First-principles data

## tetragonal RbLi(NO3)2 in I-42d
DFT-r2SCAN results
volume: 15.0 Å³/atom

## HfO<sub>2</sub> in Pa-3
DFT-r2SCAN results
shear modulus: 112 GPa
Young's modulus: 294 GPa
expt.: HfO2 (P21/c): shear modulus = 109.2 GPa (powder, sonic resonance at room temperature); HfO2 (monoclinic, P21/c): Young's modulus = 240 GPa (298 K)

## Ga<sub>3</sub>Te<sub>4</sub>I in C2
r2SCAN+rVV10 results
density: 5.37 g/cm³
energy above competing phases: 44 meV/atom
cohesive energy: 2.95 eV/atom

## TaRhCu in Imm2
DFT-r2SCAN results
volume: 14.3 Å³/atom

## ZnSn<sub>2</sub>Sb<sub>2</sub> in I4<sub>1</sub>/amd
HSE06+D3 results
calculated band gap: 0.00 eV

## YRu<sub>2</sub>O<sub>5</sub> in Pnma, NSP calculation
r2SCAN+rVV10 results
density: 7.11 g/cm³
cohesive energy: 5.99 eV/atom
states at Fermi level: 0.868 per eV per atom

## Ag<sub>2</sub>CuPO<sub>4</sub> in P-1
r2SCAN+rVV10 results
net moment: 0.00 μB/atom

## MgNpRuO6 in Pmmm
DFT-r2SCAN results
density: 5.67 g/cm³
energy above competing phases: 266 meV/atom
cohesive energy: 5.42 eV/atom

## AlPO<sub>4</sub> in Cc
DD-r2SCANH results
excess of the least direct gap over the band gap by DD-r2SCANH: 0.32 eV

## LaRh<sub>2</sub>Al<sub>5</sub> in Immm
DFT-r2SCAN results
shear modulus: 46 GPa
Young's modulus: 119 GPa

## Mn<sub>2</sub>Zn<sub>2</sub>C in P-3m1
DFT-r2SCAN results
calculated band gap: 0.00 eV

## As<sub>2</sub>TeSe<sub>2</sub> in P2<sub>1</sub>/c, (010)-oriented surface
r2SCAN+D4 results
ionization energy: 5.27 eV